Calculated properties

With PBE+rVV10L, we obtain for PtNiAl₂ in Pmn2₁ a calculated energy gap of 0.00 eV. Calculations on InAlBi2 in R-3m with rev-vdW-DF2 yield a DOS near E_F (about ±0.2 eV) of 0.606 states/eV per atom. Calculations on S substituting for N in rock-salt HfN in Fm-3m (1 in 16) with optB88-vdW yield a DOS near E_F (about ±0.4 eV) of 0.304 states/eV per atom. Calculations on the (110) surface of anatase titanium dioxide (film 9.3 angstroms in thickness) with Buckingham (force field) yield a specific surface energy of 2.20 J/m^2. In the lab, TiO2 (anatase, I41/amd) shows a mean surface energy of 0.74 J/m² (anhydrous surface). Calculations on the (110) surface of CuScSe2 in I-42d (4.0 Å film) with rev-vdW-DF2 yield a VBM depth below vacuum of 5.61 eV. Calculations on HfSeS in C2/m with DFT (LDA) (remark: doubtful: it includes the strain energy of another functional's geometry) yield an E_form of -1.51 eV/atom. Calculations on Hf at the Nb position (site 1 of 2) in Ta₃Nb₂VC₃ in P3m1 (sublattice concentration 1/8) with DFT-PBEsol yield a substitutional energy of -0.03 eV. Calculations on the (100) surface of Al₃Sn in I4/mmm (film 10.6 angstroms in thickness) with DFT-PBEsol yield an average nearest-neighbor distance of 2.946 Å, a film thickness (nucleus to nucleus) of 8.697 Å and a smallest interatomic separation of 2.916 Å. Calculations on MgCuF3 in Pm-3m with DFT (r2SCAN) yield a mean atomic volume of 11.3 Å³ per atom. Calculations on a 2D slab of InGaS₂ in R3m (N = 2 layers) with HSE06@PBE (remark: doubtful) yield a VBM depth below vacuum of 6.19 eV. Calculations on the (001) surface of palladium diantimonide (PdSb₂) in C2/c (film 6.0 angstroms in thickness) with HSE03 (remark: doubtful: the step to a band edge, which was taken from another method's bands, may not hold here) yield a work function of 4.83 eV. Calculations on a sheet of ZrPt3Se8 with GFN1-xTB (tight binding) (remark: doubtful: the cell and its end members may not have kept one structure) yield a ΔE_mix vs. isostructural 2D PtSe₂ and 2D ZrSe₂ of -105.8 meV per atom. With r2SCAN+rVV10, we obtain for a neutral Al vacancy (site 3 of 3) in Na7Al3O8 in P-1 (36-atom cell) a calculated max. energy gap near E_F of 1.961 eV and a calculated E_LUMO − E_HOMO of 0.225 eV. With DFT-PBE, we obtain for the neutral Ba self-interstitial in benitoite-type BaTiSi₃O₉ (28-atom supercell, referenced to the pure elements) a formation energy of 0.71 eV. With DFT (LDA), we obtain for I at the Se position (next to 3 Sn) in SnPtSe₄ in P-3m1 (sublattice concentration 1/16) a DOS near E_F (about ±0.4 eV) of 0.266 states/eV per atom. Calculations on a neutral O vacancy (site 4 of 4) in HZO (HfZrO₄) in Pc (24 atoms per supercell) with PBE0@PBE yield a calculated max. energy gap near E_F of 3.797 eV and a calculated E_LUMO − E_HOMO of 2.362 eV. Calculations on a neutral O vacancy (next to 2 Cd and 4 Mg) in Mg2CdZnO4 in P4/mmm (32-atom cell, from the pure elements) with r2SCAN+rVV10 yield a formation energy of 4.59 eV. With SevenNet-l3i5 (machine-learned potential), we obtain for TiWGe₂Si₂ in F222 a mean atomic volume of 15.0 Å³ per atom. With DFT-PBEsol, we obtain for fluorite europium(II) fluoride an a of 5.750 Å, a mass density of 6.637 g/cm^3, an average nearest-neighbor distance of 2.490 Å and a smallest interatomic separation of 2.490 Å. In the lab, it shows a = 5.8 Å (fluorite, 298 K) and a density of 6.495 g/cm³ (293 K). Calculations on the (11-20) surface of Al₂PAs in R3m (film 3.9 angstroms in thickness) with DFT (LDA) (remark: doubtful: it includes the strain energy of another functional's geometry) yield a specific surface energy of 0.80 J/m^2. Calculations on a neutral Zn vacancy in ZnSiH₆ in Imma (32-atom supercell, referenced to the pure elements) with PET-OMat-S (machine-learned potential) yield a formation energy of 2.04 eV. Calculations on hexagonal cadmium selenide with MACE-MPA-0 (machine-learned potential) yield an E_form of -0.64 eV/atom. In experiments on CdSe (P63mc), the formation enthalpy is -32.6 kcal/mol (300 K). With DFT (LDA), we obtain for the (110) surface of Ti₂MoAl in Fm-3m (film 8.9 angstroms in thickness) a DOS near E_F (about ±0.2 eV) of 1.031 states/eV per atom. Calculations on MgCdPb₂O₄ in I4mm with DFT (LDA) (remark: doubtful: it includes the strain energy of another functional's geometry) yield an energy of mixing ΔE_mix (reference states: CdPbO₂ and MgPbO₂, both in space group P4mm) of 37.62 meV per atom. With WC, we obtain for monoclinic zinc tungstate (remark: doubtful: it includes the strain energy of another functional's geometry) an E_form of -1.97 eV/atom. Measurements on it find a formation enthalpy of -1231 kJ/mol (298 K, Kubaschewski's thermochemical tables). Calculations on the (11-20) surface of In₃P₂As in P3m1 (film 6.3 angstroms in thickness) with HSE06@PBE yield a VBM depth below vacuum of 5.48 eV. Calculations on a neutral S vacancy (site 2 of 6) in Cd₅HgS₆ in P3m1 (36-atom supercell, referenced to the pure elements) with DFT-PBEsol yield a formation energy of 2.76 eV. With SevenNet-0 (machine-learned potential), we obtain for Co₃Pd in Imm2 a wavenumber of the lowest-lying optical phonon at the Brillouin zone centre (negative if imaginary) of 89.21 1/cm. With DFT-PBEsol, we obtain for TeSe₅ in C2 a Debye temperature (elastic) of 209.3 K. Calculations on the (100) surface of WTaSi₄ in Cmmm (film 4.6 angstroms in thickness) with DFT-PBEsol yield a work function of 4.54 eV. Calculations on I at the Te position (next to 2 Ag and 4 Sc) in NaAgSc₂Te₄ in P4/mmm (sublattice concentration 1/16) with PET-OMat-S (machine-learned potential) yield a substitutional energy of 0.28 eV. With optB88-vdW, we obtain for a 2D slab of ZrSnN₂Cl₂ in C2/m (1 layer thick) a cleavage energy of 0.31 J/m^2.